Calculated properties

Compound; Space group; System; Method; Remark; Result; experiment
Sr2LaRuO6; R-3; -; PBE; -; conduction-band effective mass 0.83 mₑ; -
sinoite (Si2N2O); -; (010) biaxial strain, ε = +3%; PBE; -; V/N 13 Å³ per atom; unstrained Si2N2O (Cmc21): volume = 11.70 Å³/atom (diffraction)
CsKNiF6; F-43m; -; PBEsol; -; formation energy per atom -2.2 eV/atom; -
wurtzite AlSb; -; (11-20) biaxial strain, ε = -1.2%; PBE; -; frequency of the lowest Γ-point optical mode (negative values denote imaginary frequencies) 44.28 1/cm; -
Ti3AlC; Pm-3m; -; PBE; -; V/N 15 Å³ per atom; -
Li2MgZrO4; I-4m2; -0.8% [001] uniaxial strain; r2SCAN; -; "strain-induced change in total energy 0.201 meV atom⁻¹; longitudinal stress in uniaxial tension (+) or compression (−) -0.818 GPa"; -
RuCo2Ni2Si10; R-3m; (0001) biaxial strain, ε = -1%; PBEsol; -; "average DOS within approximately ±0.4 eV of the Fermi level 0.247 states/eV per atom; strain-induced change in total energy 2.976 meV atom⁻¹; ⟨σ∥⟩ (tension positive) -3.629 GPa"; -
CsGeBrI2; Cm; -; LDA (VWN); -; theoretical direct band gap 0.706 eV; -
SrSm2MnO5; P4/mbm; -; PBE+U; -; formation energy per atom -3.1 eV/atom; -
Mo2S3Se; Imm2; (001) biaxial strain, ε = -1.5%; PBE+D3(BJ); -; "longest S bond length in the first coordination shell 2.411 angstrom; strain perpendicular to the (001) plane 0.447 %"; -
InCu7O4; C2/m; (001) biaxial strain, ε = +1.5%; PBEsol; -; frequency of the lowest Γ-point optical mode (negative values denote imaginary frequencies) 32.76 1/cm; -
chalcopyrite ZnGeSb2; -; -; PET-OMAD-S (machine-learned potential); -; "C44 32.67 GPa; ν_VRH 0.285; longitudinal wave velocity of the polycrystalline aggregate 3.825 km s⁻¹; S-wave velocity of the polycrystalline material 2.098 km s⁻¹; θD^el 229.1 K"; -
Li3NbO8; I-42m; -; PBE0@PBE; -; theoretical E_gap 5.5 eV; -
KAgIn2S4; I-4; -; LDA; -; conduction-band effective mass 0.15 mₑ; -
Ga4SbP3As2; Cm; -; PET-OMAD-S (machine-learned potential); without LO-TO splitting; top zone-centre optical mode 366 1/cm; -
Al6PAs2Sb3; Pm; -; PET-MAD-S 1.6 (machine-learned potential); -; "G_VRH 33.15 GPa; Young's modulus (Voigt–Reuss–Hill average) 83.89 GPa"; -